First-principles data

1. trigonal ordered Sn₀.₂₅Si₁.₂₅Ge₀.₅C [P3m1, no. 156], Al atom occupying a Si lattice site (site 4 of 5), 1 of 15 replaced: DFT (PBEsol) lattice constant a 3.358 Å, lattice constant c 17.46 Å, mean distance from the doped site to its 4 nearest neighbours 2.108 Å, change in volume per atom 0.350 %
2. rhombohedral Na₄TlCl₄Br [R3̄m, no. 166]: DFT (PBE) hole mass (harmonic mean over directions) 4.332 m_e
3. hexagonal HfC (hafnium monocarbide) [P6₃/mmc, no. 194], (0001) facet, film thickness 9.3 Å: DFT (PBE) surface energy 1.61 J/m2; vs experimental value: HfC (phase not stated): mean surface energy = 2.13 J/m² (1723 K, multiphase equilibrium)
4. alpha-magnesium dichloride: PBE+D3 volume 22.7 Å³/atom; vs experimental value: volume = 21.88 Å³/atom (diffraction)
5. cubic HfPtSi [F4̄3m, no. 216], neutral native Si interstitial, 24-atom supercell, elemental reference states: DFT (PBE) formation energy 3.31 eV
6. tetragonal HfCoNiSi₂(100) surface [I4̄m2, no. 119], film thickness 3.7 Å: DFT (PBE) work function 4.41 eV
7. trigonal ordered In₀.₅Ga₀.₅Se [P3̄m1, no. 164]: r2SCAN+D3(BJ)+SOC (remark: doubtful: it includes the strain energy of another functional's geometry) formation energy -0.64 eV/atom
8. tetragonal SrMgSe₂ [P4/mmm, no. 123]: PET-OMAD-S (machine-learned potential) bulk modulus 53 GPa
9. MoWCo4 [F-43m], neutral Co-on-Mo antisite, 24-atom cell, from the pure elements: SevenNet-0 (machine-learned potential) formation energy 0.71 eV
10. thortveitite (Sc2Si2O7) [C2/m], (110) surface, 5.1 Å film: PET-OMat-S+D3(BJ) (machine-learned potential) surface energy 1.17 J/m2
11. B1 lead sulphide(001) surface, film thickness 9.0 Å: HSE06@PBE electron affinity 3.40 eV; vs experimental value: PbS (Fm-3m): electron affinity = 4.6 eV (300 K)
12. AlGa3BAs5 [R3m]: DFT (PBE) (remark: doubtful: the k-mesh, or the interpolation on it, may be too coarse) lattice constant a 4.006 Å, lattice constant c 47.66 Å